Computed values

## LuNiSi₃ (Cmmm)
OFR2 results
energy of formation: -0.7 eV per atom

## CsGeB₃O₇ (Pna2₁)
r2SCAN0 results
lattice constant a: 9.536 Å
lattice constant b: 9.840 Å
lattice constant c: 6.990 Å
observed: a = 9.542, b = 9.823, c = 7.009 Å (293 K, diffraction, on the paper's own axes)

## Sc₅Ga₃ (P6₃/mcm)
PBE+D3 results
lattice constant a: 8.014 Å
lattice constant c: 5.836 Å
observed: a = 8.067, c = 6.036 Å (Si3Mn5 type)

## Ir
HSE06+D3 results
isotropic shear modulus: 291 GPa
isotropic Young's modulus: 715 GPa
isotropic Poisson's ratio: 0.228
elastic constant C11: 741 GPa
elastic constant C12: 288 GPa
elastic constant C13: 288 GPa
observed: shear modulus = 210 GPa (fcc), Young's modulus = 520 GPa (polycrystal, annealed), Poisson's ratio = 0.2495 (298 K, quasi-isotropic), C11 = 600 GPa (single crystal, 294 K), C12 = 242 GPa (single crystal, 300 K)

## orthorhombic SiP (Cmc21)
B3LYP results
remark: it relaxed far from the starting structure
volume: 37 Å³ per atom
observed: volume = 20.64 Å³/atom (293 K, diffraction)

## orthorhombic LaRhO₃
r2SCAN+D4 results
volume: 12 Å³ per atom
observed: volume = 12.43 Å³/atom (294 K, diffraction)

## cubic Laves phase TaCo₂
BLYP results
volume: 13 Å³ per atom
observed: volume = 12.59 Å³/atom (diffraction)

## LaAu₂Ge₂ (I4/mmm)
r2SCAN+rVV10 results
cohesive energy: 4.65 eV per atom